DFT results

Compound, Symmetry, Case, Functional, Remark, Result, experimental value
Ho2Tm2Ir3, R-3m, -, r2SCAN, 4f moments left out, magnetic moment per atom 0.0 μB per atom, -
Y2AlSi2, Immm, -, r2SCAN, -, volume 20 Å³ per atom, volume 20.17 Å³/atom (diffraction)
Na3HfNbSi3O12, Cc, -, "HSE06, of the electrons alone, at long wavelengths", -, birefringence 0.019; real part of the refractive index 1.709, -
TiSBr, Pmmn, -, r2SCAN+D4, -, magnetic moment per atom 0.0 μB per atom, -
BaSrCeZrO6, P-1, -, HSE06, -, calculated minimum direct energy gap 4.29 eV, -
orthorhombic neodymium gallate, -, (001) surface plane, r2SCAN, -, γ_surf 1.5 J m-2, -
MgCdGe2P4, I-4, "temperature: 600, bands: hse06, doping: 19", "Boltzmann transport with scattering in proportion to the density of states (r2SCAN's bands fitted to HSE06's, with spin-orbit coupling)", -, "Seebeck coefficient α at 600 K for 10¹⁹ cm⁻³ electron doping with relaxation time τ ∝ 1/DOS -318 μV K⁻¹; S (p = 10¹⁹ cm⁻³, T = 600 K, 1/τ ∝ DOS) 262 μV K⁻¹", -
Nb3C, Pmmn, -, r2SCAN, -, density 7.89 g/cm³; ΔE vs. competing phases 81 meV per atom; cohesive energy per atom 7.09 eV atom⁻¹; Fermi-level density of states 0.46 per eV per atom, -
potassium ozonide, I4/mcm, -, HSE06, -, calculated minimum direct energy gap 3.38 eV, -
La2N2S, C2/c, -, r2SCAN+rVV10, -, bulk modulus 95 GPa, -
Li7NbO6, R3, -, "HSE06, of the electrons alone, at long wavelengths", -, birefringence 0.041; real part of the refractive index 1.801, -
HfZr7, Immm, (121) surface plane, r2SCAN, -, vacuum work function 3.8 eV, -
ScHf, Pmma, (100) surface plane, r2SCAN, -, vacuum work function 4.1 eV, -
KSnAs, P6_3mc, -, r2SCAN, -, r2SCAN λep at a hole doping of 0.05 h⁺/atom 0.254; r2SCAN ωln for hole doping of 0.05 per atom 10.1 meV; r2SCAN-based critical temperature for superconductivity in anisotropic theory under p-type doping of 0.05 holes per atom 0.0 K; r2SCAN superconducting transition temperature at a doping of 0.05 holes per atom 0.0 K, -
Li2EuGeS4, I-42m, -, r2SCAN, the magnetic order is undecided, largest site-resolved magnetic moment 6.87 Bohr magnetons; magnetization 0.00 T; energy by which FM order is favored over the best competing order 0.0 meV per magnetic atom, -
Ca2CoRu3Si4, P-4m2, -, r2SCAN, -, formation energy per atom -0.7 eV atom⁻¹, -
ZnSb2O6, P42/mnm, -, HSE06, -, "κL along the highest-κL direction (BTE, HSE06, 300 K) 19.91 W/mK", -
KCu2H3P2O8F2, C2/m, -, r2SCAN+U, the magnetic order is undecided, largest site-resolved magnetic moment 0.77 Bohr magnetons; magnetization 0.00 T; energy by which FM order is favored over the best competing order 0.0 meV per magnetic atom, -
Sc2InS4, Fd-3m, -, r2SCAN, -, formation energy per atom -1.7 eV atom⁻¹, -
Gd3SbO3, C2/m, -, "r2SCAN, from the elastic constants", -, longitudinal sound velocity vl (polycrystalline average) 4.52 km/s; polycrystalline transverse sound velocity 2.39 km/s; Debye characteristic temperature from elastic data 297 K, -
GeSi7, P-43m, -, r2SCANh, -, clamped-ion dielectric permittivity ε(∞) 11.43; min. optical phonon freq. (Γ point) 132 cm⁻¹; highest Γ-point phonon frequency including LO–TO splitting 514 cm⁻¹, -
alpha-praseodymium metaborate, -, -, r2SCAN+rVV10, -, bulk modulus 141 GPa, -
Ti5In2Sb, I4/mcm, "wavelength: 633, thickness: 10", "r2SCAN, for the best-conducting or the mean polarisation", above a zero of ε1 at 0.45 eV that is too damped to count, ħω_p of the lowest plasmon (most conductive polarisation or polarisation average) 15.46 eV, -
NbMn2, P6_3/mmc, -, r2SCAN+DMFT at 600 K with a fixed double counting, -, relative resistivity variation (assumed scattering rate 1/τ → 0.1/τ) 27 %; electronic contribution to the thermal conductivity of the paramagnetic phase at 600 K (DMFT) 15.6 W/mK, -